crystal; symmetry; system; theory; calculated VBM–CBM gap [eV]; measured
antifluorite Be2Si; -; -1% (001) biaxial strain; r2SCAN meta-GGA; 0.00; -
RuTiBa2O6; P4/mmm; -; HSE06 hybrid DFT; 0.00; -
zinc-blende GaN; F-43m; -; LAK; 2.33; band gap = 3.3 eV (zincblende, 0 K, direct)
ordered In0.5Ga0.5P0.75Sb0.25; Amm2; +2% (010) biaxial strain; DFT (PBE); 0.00; -
WSe3; P21/c; -; r2SCAN0; 0.00; -
WSSe; P-3m1; uniaxial strain ε = +0.75% along [11-20]; GFN1-xTB (tight binding); 1.46; WSSe (P3m1): optical gap = 1.89 eV (film, 1 layer, 4 K, reflectance contrast and photoluminescence)
Mg2SnSiN4; I-4; +2% biaxial strain in the (001) plane; vdW-DF-C09; 2.18; -
TiHfO4; Cmmm; on the lattice of SnHfO4; HSE06 hybrid DFT; 3.45; TiHfO4 (orthorhombic, Pbcn): optical gap = 3.42 eV (nanostructure, nanocrystalline sputtered film, allowed indirect transition, optical transmission)
ordered PtGe0.5Si0.5; P21/m; -1.5% (010) biaxial strain; DFT (PBEsol); 0.00; -
ZnCd2F6; Immm; -; HSE06@PBE; 5.20; -
TaLaBa2O6; C2/m; +1% (001) biaxial strain; HSE06@PBE; 5.36; -
MgCaTe2; P3m1; +2.4% (0001) biaxial strain; PBE0@PBE; 3.49; -
PbCsBrCl2; P4/mmm; -2% (100) biaxial strain; DFT (PBEsol); 1.31; unstrained PbCsBrCl2 (alloy, Pnma): band gap = 2.88 eV
GeBi2Te4; -; nanosheet; vdW-DF-cx; 0.45; -
Fe; Fm-3m; no spin; DFT (PBE); 0.00; Fe (Im-3m): band gap = 0 eV (a metal, no gap)
ordered W0.5Mo0.5STe; Cm; biaxially strained by +1.5% in the (100) plane, cell otherwise fixed; DFT-LDA; 0.75; -
ordered W0.5Mo0.5S1.5Te0.5; P3m1; -; rev-vdW-DF2; 0.36; -
ZrPbO3; Pnma; -; mBJ; 3.55; -
Ti4MgO8; R-3m; +1% (0001) biaxial strain; DFT-LDA; 0.00; -
Ti2HfN3; P21/m; -; DFT (PBE); 0.00; -
Ga5AlP6; Cm; -1% biaxial strain in the (001) plane; DFT (PBE); 1.53; -
tetragonal TiBaO3; -; uniaxial strain ε = +1% along [100]; GW (G0W0@PBE); 3.33; TiBaO3 (P4mm): band gap = 3.3 eV (n-type)
wurtzite GaP; P63mc; +2% (10-10) biaxial strain; GW (G0W0@PBEsol); 1.81; GaP (P63mc): band gap = 2.19 eV (nanostructure, film, 10 K, photoluminescence excitation)
Sn2SeTe; -; sheet, +2% biaxial strain in its plane; HSE06@PBE; 1.21; -